Lattice constant a: calculated and measured

### PtAsS (P213)
| source | value | notes |
|---|---|---|
| DFT-r2SCAN | 5.989 Å | calculated |
| lab | 5.929 Å | - |

### K2SrCr2O8 (R-3m)
| source | value | notes |
|---|---|---|
| DFT-HSE06 | 5.702 Å | calculated |
| DFT-r2SCAN | 5.641 Å | calculated |
| lab | 5.678 Å | 298 K, powder X-ray diffraction |

### tetragonal BaO2 (I4/mmm)
| source | value | notes |
|---|---|---|
| HSEsol | 3.763 Å | calculated |
| DFT (LDA) | 3.734 Å | calculated |
| DFT-PBEsol | 3.773 Å | calculated |
| DFT-PBE | 3.836 Å | calculated |
| DFT-HSE06 | 3.805 Å | calculated |
| PBE0 | 3.803 Å | calculated |
| DFT-r2SCAN | 3.81 Å | calculated |
| revPBE+D3 | 3.82 Å | calculated |
| lab | 5.351 Å | tetragonal |
| lab | 3.816 Å | C11, tetragonal |
| lab | 3.79 Å | C11 |
| lab | 3.806 Å | C11 |

### T2-phase Ta5B2Ge
| source | value | notes |
|---|---|---|
| DFT-r2SCAN | 6.247 Å | calculated |
| lab | 6.239 Å | - |

### SmNiB4 (I4/mmm)
| source | value | notes |
|---|---|---|
| DFT-PBE | 7.615 Å | calculated |
| lab | 7.627 Å | 298 K |

### KBe2BO3F2 (R-3c)
| source | value | notes |
|---|---|---|
| DFT-r2SCAN | 4.43 Å | calculated |
| DFT-PBEsol | 4.431 Å | calculated |
| lab | 4.422 Å | 298 K, diffraction |
| lab | 4.42 Å | 291 K, diffraction |
| lab | 4.429 Å | R-3c layered structure, 300 K, synchrotron powder XRD |

### cubic perovskite RbCaF3
| source | value | notes |
|---|---|---|
| r²SCAN+D3 | 4.432 Å | calculated |
| optB88-vdW | 4.456 Å | calculated |
| DFT-PBEsol | 4.437 Å | calculated |
| r²SCANh | 4.444 Å | calculated |
| DFT-r2SCAN | 4.45 Å | calculated |
| DFT-PBE | 4.513 Å | calculated |
| HSE06+D3 | 4.426 Å | calculated |
| DFT (LDA) | 4.348 Å | calculated |
| lab | 4.455 Å | - |
| lab | 4.452 Å | - |
| lab | 4.445 Å | cubic perovskite |

### alpha-LiIO3
| source | value | notes |
|---|---|---|
| DFT (LDA) | 5.317 Å | calculated |
| PBE0 | 5.485 Å | calculated |
| DFT-r2SCAN | 5.476 Å | calculated |
| DFT-HSE06 | 5.49 Å | calculated |
| DFT-PBE | 5.521 Å | calculated |
| BLYP | 5.622 Å | calculated |
| DFT-PBEsol | 5.404 Å | calculated |
| HSE06+D3 | 5.392 Å | calculated |
| lab | 5.482 Å | α, 298 K |